At the EAM (force field) level, monoclinic Cu<sub>4</sub>Au<sub>2</sub>Pt<sub>3</sub> (C2/m) shows an atomic volume of 13.6 A^3/atom.
At the DFT-HSE06 level, trigonal Sn<sub>4</sub>CuAuCo<sub>2</sub>(10-10) (P-3m1) (slab thickness = 10.5 Å) shows a density of states within about 0.2 eV of the Fermi energy of 0.497 states/eV per atom.
At the optPBE-vdW level, a Pt dopant on a Ni site in monoclinic WNiCa<sub>2</sub>O<sub>6</sub> (P2<sub>1</sub>/c) (1/4 substitution) shows a total spin moment per cell of 5.999 μB and a maximum atom-resolved spin moment of 1.552 μB.
According to DFT-r2SCAN, orthorhombic MoZrGe(100) (Pnma) (slab thickness = 14.0 Å) has a computed band gap of 0.00 eV.
According to DFT (LDA), a Sb dopant on a S site (site 3 of 5) in monoclinic Sn<sub>4</sub>S<sub>5</sub>SeTe<sub>2</sub> (Pm) (1/10 substitution) has a density of states within about 0.4 eV of the Fermi energy of 0.287 states/eV per atom.
At the DFT-PBEsol level, the (001) surface of PdAuBi4 (P21/c) (10.2 Å film) shows a computed band gap of 0.00 eV.
At the r2SCAN-L level, a Mg dopant on a Pt site in orthorhombic platinum silicide (Pnma) (1/16 substitution) (remark: doubtful: it includes the strain energy of another functional's geometry) shows a ΔE<sub>sub</sub> of 1.51 eV.
According to DFT-r2SCAN, a Bi dopant on a Ge site in orthorhombic magnesium orthogermanate (Imma) (25% Bi doping) has a lattice constant a of 6.060 angstrom, a b of 5.984 angstrom, a c-axis lattice parameter of 8.422 angstrom, an average bond length at the dopant site (6 nearest neighbors) of 2.202 angstrom and a change in average atomic volume of 5.686 %.
According to mBEEF, a Nb dopant on a Zr site in orthorhombic PdZrSi (Pnma) (1/8 substitution) (remark: doubtful: it includes the strain energy of another functional's geometry) has a ΔE<sub>sub</sub> of 1.14 eV.
According to HSE12, trigonal Sn<sub>3</sub>Zn<sub>6</sub>Ba<sub>2</sub> (P31m) has a density of states within about 0.4 eV of the Fermi energy of 0.197 states/eV per atom.
According to DFT-PBEsol, Heusler SnNi<sub>2</sub>Hf(110) (slab thickness = 6.6 Å) has a work function of 4.27 eV.
At the DFT-HSE06 level, a Br dopant on a S site (site 2 of 2) in triclinic Y<sub>6</sub>As<sub>2</sub>PS<sub>3</sub> (P-1) (1/9 substitution) shows a ΔE<sub>sub</sub> of 2.18 eV.
At the HISS level, tetragonal Rh<sub>8</sub>Cr(110) (I4/mmm) (slab thickness = 11.3 Å) shows a density of states within about 0.2 eV of the Fermi energy of 0.758 states/eV per atom.
According to DFT-PBEsol, tetragonal Cr<sub>2</sub>MoW<sub>3</sub>(110) (P4/mmm) (slab thickness = 4.3 Å) has a work function of 4.66 eV.
At the r2SCAN+rVV10 level, monoclinic Al<sub>2</sub>InScN<sub>4</sub> (C2/m) shows a computed maximum gap around the Fermi energy of 2.382 eV and a computed energy gap between occupied and unoccupied states of 2.382 eV.
Measurements on CuBa (P63/mmc) find a work function of 2.5 eV. At the rev-vdW-DF2 level, rhombohedral CuBa(11-20) (R-3m) (slab thickness = 6.6 Å) shows a work function of 2.63 eV.
According to DFT-HSE06, monoclinic ZnRh<sub>2</sub>La<sub>2</sub>(001) (C2/c) (slab thickness = 3.8 Å) has a work function of 2.79 eV.
At the vdW-DF3-opt1 level, a Si dopant on a Pd site in A15 PdV<sub>3</sub> (Pm-3n) (12.5% Si doping) shows a density of states within about 0.4 eV of the Fermi energy of 1.190 states/eV per atom.
According to DFT-HSE06, a neutral Zr vacancy in monoclinic ZrMnLi<sub>2</sub>Se<sub>4</sub> (P2/m) (32-atom supercell) (remark: not the ground state) has a total spin moment per cell of 16 μB and a maximum atom-resolved spin moment of 4.310 μB.
At the vdW-DF2 level, a two-dimensional crystal of monoclinic Cr<sub>2</sub>NbSe<sub>6</sub> (C2/m) (2L) shows a total magnetic moment per atom of 0.57 Bohr magnetons per atom.
At the HISS level, hexagonal In<sub>3</sub>Ti<sub>3</sub>Sc(0001) (P6<sub>3</sub>/m) (slab thickness = 11.7 Å) shows a computed band gap of 0.00 eV.
According to DFT-HSE06, tetragonal AlRu<sub>4</sub>Nb<sub>3</sub>(110) (P4/mmm) (slab thickness = 4.3 Å) has a computed band gap of 0.00 eV.
At the DFT-PBEsol level, TiTa5Pt2 (P-4m2) shows an atomic volume of 16.7 A^3/atom.
At the GAM level, a neutral I vacancy (next to 1 Ge and 2 Sr) in a sheet of SrGe<sub>2</sub>I<sub>6</sub> (27-atom supercell) (remark: doubtful) shows an E<sub>vac</sub> − E<sub>VBM</sub> of 4.62 eV.